Calculated properties

At the EAM (force field) level, FeCoPd (Imm2) shows a shear modulus (Hill average) of 50.32 GPa, a Young's modulus (Hill average) of 137.6 GPa, a Poisson's ratio (Hill average) of 0.367, a longitudinal speed of sound in a polycrystal of 4.975 km/s, a transverse speed of sound in a polycrystal of 2.281 km/s and an elastic Debye temperature of 328.4 K.
At the SevenNet-l3i5 (machine-learned potential) level, rhombohedral Cu2NbBiO6 (R-3) shows a shear modulus (Hill average) of 32.05 GPa, a Young's modulus (Hill average) of 88.44 GPa, an elastic constant C11 of 218.4 GPa, an elastic constant C12 of 163.1 GPa, an elastic constant C13 of 92.20 GPa and an elastic constant C33 of 109.6 GPa.
At the RPBE+D3 level, zinc-blende InSb (F-43m) (remark: doubtful) shows a shear modulus (Hill average) of 19.24 GPa, a Young's modulus (Hill average) of 49.65 GPa, an elastic constant C11 of 55.99 GPa, an elastic constant C12 of 31.15 GPa, an elastic constant C44 of 25.81 GPa and a Poisson's ratio (Hill average) of 0.290. In experiments on it, the shear modulus is 22.1 GPa (isotropic average of measured elastic constants), the Young's modulus is 61.9 GPa (zincblende, isotropic polycrystal average), the C11 is 67.2 GPa (zincblende, 298 K), the C12 is 36.7 GPa (ZnS type, single crystal, adiabatic), the C44 is 30.2 GPa (cubic, single crystal, 298 K) and the Poisson's ratio is 0.298 (isotropic average of measured elastic constants).
At the GFN1-xTB (tight binding) level, tetragonal Ge3Sn (P-4m2) shows a shear modulus (Hill average) of 27.78 GPa, a Young's modulus (Hill average) of 73.48 GPa, an elastic constant C11 of 108.3 GPa, an elastic constant C12 of 44.01 GPa, an elastic constant C13 of 55.70 GPa and an elastic constant C33 of 94.20 GPa.
According to EAM (force field), CoPtNi2 (Cmmm) has a shear modulus (Hill average) of 63.35 GPa, a Young's modulus (Hill average) of 171.9 GPa, a Poisson's ratio (Hill average) of 0.357, a longitudinal speed of sound in a polycrystal of 4.629 km/s, a transverse speed of sound in a polycrystal of 2.183 km/s and an elastic Debye temperature of 323.1 K.
According to PET-OMat-S (machine-learned potential), orthorhombic AuGa4 (Ccce) has a shear modulus (Hill average) of 13.26 GPa, a Young's modulus (Hill average) of 36.98 GPa, a Poisson's ratio (Hill average) of 0.395, a longitudinal speed of sound in a polycrystal of 3.048 km/s, a transverse speed of sound in a polycrystal of 1.272 km/s and an elastic Debye temperature of 159.7 K.
According to PET-OMat-S (machine-learned potential), orthorhombic GaAlAsSb (Pmm2) has a shear modulus (Hill average) of 32.80 GPa and a Young's modulus (Hill average) of 81.68 GPa.
At the PBEsol level, ScAlN2 (P4/mmm) shows a shear modulus (Hill average) of 177.7 GPa, a Young's modulus (Hill average) of 422.8 GPa, an elastic constant C11 of 487.5 GPa, an elastic constant C12 of 65.05 GPa and an elastic constant C13 of 133.4 GPa.
At the r2SCAN+rVV10 level, trigonal GeSSe (P3m1) shows a shear modulus (Hill average) of 24.58 GPa, a Young's modulus (Hill average) of 61.27 GPa, an elastic constant C11 of 150.7 GPa, an elastic constant C12 of 43.17 GPa and an elastic constant C13 of 11.74 GPa.
According to LDA, trigonal ZrS2 (P-3m1) has a shear modulus (Hill average) of 32.93 GPa, a Young's modulus (Hill average) of 80.09 GPa, an elastic constant C11 of 149.9 GPa, an elastic constant C12 of 31.37 GPa and an elastic constant C13 of 11.86 GPa.
According to rigid-ion Morse (force field), Zn2SnGeO6 (R3) has a shear modulus (Hill average) of 108.9 GPa, a Young's modulus (Hill average) of 278.6 GPa, an elastic constant C11 of 362.3 GPa, an elastic constant C12 of 133.2 GPa, an elastic constant C13 of 133.8 GPa and an elastic constant C33 of 364.0 GPa.
At the SevenNet-l3i5 (machine-learned potential) level, Hg4S3Se (P3m1) shows a shear modulus (Hill average) of 12.84 GPa, a Young's modulus (Hill average) of 35.30 GPa, an elastic constant C11 of 64.79 GPa, an elastic constant C12 of 41.14 GPa, an elastic constant C13 of 33.94 GPa and an elastic constant C33 of 73.51 GPa.
At the PET-OMat-S (machine-learned potential) level, rhombohedral ScBiFe2O6 (R3) shows a shear modulus (Hill average) of 58.14 GPa, a Young's modulus (Hill average) of 152.9 GPa, an elastic constant C11 of 262.9 GPa, an elastic constant C12 of 121.4 GPa, an elastic constant C13 of 82.02 GPa and an elastic constant C33 of 178.1 GPa.
At the PBEsol level, Sr2CaGa3Si3H3 (R3) shows a shear modulus (Hill average) of 45.06 GPa, a Young's modulus (Hill average) of 106.9 GPa, an elastic constant C11 of 156.9 GPa, an elastic constant C12 of 39.80 GPa and an elastic constant C13 of 24.43 GPa.
At the PBE level, trigonal Ge5Si7 (P3m1) shows a shear modulus (Hill average) of 56.31 GPa, a Young's modulus (Hill average) of 135.7 GPa, an elastic constant C11 of 161.9 GPa, an elastic constant C12 of 41.77 GPa and an elastic constant C13 of 24.52 GPa.
At the MACE-MPA-0 (machine-learned potential) level, trigonal RuNiCo (P3m1) shows a shear modulus (Hill average) of 124.5 GPa, a Young's modulus (Hill average) of 315.9 GPa, an elastic constant C11 of 435.1 GPa, an elastic constant C12 of 163.2 GPa, an elastic constant C13 of 117.4 GPa and an elastic constant C33 of 394.6 GPa.
According to PBE+D3(BJ), wurtzite InN (P63mc) (remark: doubtful) has a shear modulus (Hill average) of 50.19 GPa, a Young's modulus (Hill average) of 133.2 GPa, an elastic constant C11 of 201.6 GPa, an elastic constant C12 of 102.3 GPa, an elastic constant C13 of 83.66 GPa and an elastic constant C33 of 212.1 GPa. In experiments on it, the C12 is 104 GPa (wurtzite, 300 K). In experiments on InN (P63mc), the C11 is 225 GPa (film, grazing-incidence inelastic x-ray scattering), the C13 is 108 GPa (film, grazing-incidence inelastic x-ray scattering) and the C33 is 265 GPa (film, grazing-incidence inelastic x-ray scattering).
According to PET-OMAD-S (machine-learned potential), rhombohedral ZnSiSb2 (R3m) has a shear modulus (Hill average) of 19.08 GPa, a Young's modulus (Hill average) of 51.01 GPa, an elastic constant C11 of 81.50 GPa, an elastic constant C12 of 48.79 GPa, an elastic constant C13 of 30.23 GPa and an elastic constant C33 of 88.15 GPa.
According to PBEsol, antifluorite Li2S (Fm-3m) has a shear modulus (Hill average) of 33.66 GPa, a Young's modulus (Hill average) of 79.89 GPa, an elastic constant C44 of 34.33 GPa, a transverse speed of sound in a polycrystal of 4.466 km/s and an elastic Debye temperature of 593.5 K.
According to PET-MAD-S 1.6 (machine-learned potential), NaHfAl4 (Pm) has a shear modulus (Hill average) of 29.99 GPa and a Young's modulus (Hill average) of 79.20 GPa.
According to LDA, CdI2 (P42/nmc) has a shear modulus (Hill average) of 6.74 GPa, a Young's modulus (Hill average) of 17.77 GPa, an elastic constant C11 of 35.89 GPa, an elastic constant C12 of 6.17 GPa and an elastic constant C13 of 12.47 GPa. When CdI2 (CdI2 type, P-3m1) is measured, the shear modulus is 8.51 GPa (298 K, Hill average of single-crystal elastic constants, Brillouin scattering).
According to PBEsol, wurtzite AlAs has a shear modulus (Hill average) of 37.99 GPa, a Young's modulus (Hill average) of 96.97 GPa, an elastic constant C11 of 128.3 GPa, an elastic constant C12 of 50.65 GPa and an elastic constant C13 of 36.48 GPa. Experimentally, AlAs (F-43m) has a shear modulus of 44 GPa and a Young's modulus of 116 GPa.
According to PBEsol, Al4PAs3 (Pmm2) has a shear modulus (Hill average) of 40.99 GPa, a Young's modulus (Hill average) of 104.2 GPa, a Poisson's ratio (Hill average) of 0.271, a Vickers hardness (empirical estimate) of 6.190 GPa and a longitudinal speed of sound in a polycrystal of 6.205 km/s.
According to MACE-MPA-0 (machine-learned potential), trigonal Ga3P2Sb (P3m1) (lattice fixed to that of In3P2Sb) has a shear modulus (Hill average) of 22.25 GPa, a Young's modulus (Hill average) of 43.98 GPa, an elastic constant C11 of 50.81 GPa, an elastic constant C12 of 3.84 GPa, an elastic constant C13 of -2.78 GPa and an elastic constant C33 of 34.64 GPa.
At the PET-OMat-S (machine-learned potential) level, monoclinic BaCaMg4P4 (P2/m) shows a shear modulus (Hill average) of 37.06 GPa, a Young's modulus (Hill average) of 90.11 GPa, a Poisson's ratio (Hill average) of 0.216, a longitudinal speed of sound in a polycrystal of 6.056 km/s, a transverse speed of sound in a polycrystal of 3.646 km/s and an elastic Debye temperature of 417.7 K.
According to MACE-MPA-0 (machine-learned potential), SrTaNb2O6 (Amm2) has a shear modulus (Hill average) of 52.47 GPa and a Young's modulus (Hill average) of 139.8 GPa.
According to PET-OMat-S+D3(BJ) (machine-learned potential), orthorhombic Al5B2P7 (Imm2) has a shear modulus (Hill average) of 59.77 GPa, a Young's modulus (Hill average) of 149.9 GPa, a Poisson's ratio (Hill average) of 0.254, a Vickers hardness (empirical estimate) of 9.025 GPa, a longitudinal speed of sound in a polycrystal of 8.446 km/s and a transverse speed of sound in a polycrystal of 4.849 km/s.
According to MACE-MPA-0 (machine-learned potential), cubic antiperovskite Ca3GeO has a shear modulus (Hill average) of 46.25 GPa, a Young's modulus (Hill average) of 110.8 GPa, an elastic constant C11 of 114.8 GPa, an elastic constant C12 of 34.36 GPa and an elastic constant C44 of 50.79 GPa.
At the Tersoff (force field) level, ST12 Ge shows a shear modulus (Hill average) of 22.03 GPa, a Young's modulus (Hill average) of 54.14 GPa, an energy relative to the P63/mmc structure of 484.7 meV/atom, a Poisson's ratio (Hill average) of 0.229, a Vickers hardness (empirical estimate) of 3.327 GPa and a longitudinal speed of sound in a polycrystal of 3.364 km/s. In the lab, Ge (Fd-3m) shows a shear modulus of 54.5 GPa (isotropic aggregate from single-crystal elastic constants), a Young's modulus of 131.7 GPa (298 K), a Poisson's ratio of 0.27 (298 K) and a longitudinal speed of sound of 5400 m/s (low frequency). In the lab, Ge (diamond, Fd-3m) shows a Knoop hardness of 800 kgf/mm² (298 K).
According to MACE-MPA-0 (machine-learned potential), Sr2MgReO6 (Fm-3m) has a shear modulus (Hill average) of 67.79 GPa, a Young's modulus (Hill average) of 172.4 GPa, an elastic constant C11 of 213.7 GPa, an elastic constant C12 of 81.86 GPa and an elastic constant C44 of 69.07 GPa.
According to GFN1-xTB (tight binding), Ga2AlPAs2 (P3m1) has a shear modulus (Hill average) of 31.41 GPa, a Young's modulus (Hill average) of 80.18 GPa, an elastic constant C11 of 110.2 GPa, an elastic constant C12 of 41.66 GPa, an elastic constant C13 of 32.52 GPa and an elastic constant C33 of 104.8 GPa.
At the PET-OMat-S (machine-learned potential) level, trigonal Pb3SnC2 (P-3m1) (remark: doubtful: it relaxed to a cell whose proportions differ from the given one's by over 8%) shows a shear modulus (Hill average) of 4.05 GPa, a Young's modulus (Hill average) of 11.70 GPa, a Poisson's ratio (Hill average) of 0.445, a longitudinal speed of sound in a polycrystal of 2.204 km/s, a transverse speed of sound in a polycrystal of 0.696 km/s and an elastic Debye temperature of 80.38 K.